Calculations on ZrNbMo (Imma) with r2SCAN yield a D(E) averaged from about 0.2 eV below to about 0.2 eV above E<sub>F</sub> of 1.014 states/eV per atom, a ħω_p (directional average) of 4.500 eV and a bulk resistivity × MFP, directional mean of 10.98 10⁻¹⁶ Ω m².
With r2SCAN, we obtain for InN (F-43m) a lattice thermal conductivity at room temperature, averaged over x, y and z of 117.6 W/(m·K) and an average κ<sub>L</sub> at room temperature (isotopically pure) of 119.1 W/(m·K). In experiments on InN (P63mc), the thermal conductivity is 120 W/(m K) (295 K).
With PBEsol, we obtain for ordered Li<sub>0.5</sub>Na<sub>0.5</sub>GaS<sub>2</sub> (I-4) a formation energy from the elements of -0.99 eV per atom.
With DD-PBE0, we obtain for Mg<sub>3</sub>N<sub>2</sub> (R-3c) (uniaxially strained by +1% along [0001]) a theoretical E<sub>g</sub>^dir of 2.364 eV. In experiments on unstrained Mg3N2 (anti-bixbyite, Ia-3), the band gap is 2.8 eV.
With PET-MAD-S 1.6+D3(BJ) (machine-learned potential), we obtain for ZnSiN<sub>2</sub> (I-42d) (3 GPa) a volume of 10.0 Å3/atom.
Calculations on Ti<sub>4</sub>PtCu (P4/mmm) (in the unit cell of Ti<sub>4</sub>PtAg) with HSE06 yield a theoretical band gap of 0.00 eV.
With rVV10, we obtain for ordered SnS<sub>0.5</sub>Se<sub>1.5</sub> (C2/m) a formation energy from the elements of -0.35 eV per atom.
Calculations on CaCoS2O8 (C2/m) with HSE06 yield a theoretical band gap of 4.95 eV.
Calculations on MgNi<sub>2</sub>In (P6<sub>3</sub>/mmc) with r2SCAN+rVV10 yield a formation energy from the elements of -0.14 eV per atom.
With PET-OMAD-S (machine-learned potential), we obtain for cubic perovskite BaMoO3 (Pm-3m) (-3% uniaxial strain along [111], other dimensions held) (remark: without LO-TO splitting) a highest Γ-point phonon frequency of 593 1/cm.
Calculations on MoFeCoSi (F-43m) with HSE06 yield a formation energy from the elements of -0.01 eV per atom.
With PBEsol, we obtain for NaIn<sub>3</sub>P<sub>2</sub>Te<sub>2</sub> (P-4m2) a lowest optical-branch frequency at the BZ center (negative for an imaginary mode) of 20.08 1/cm.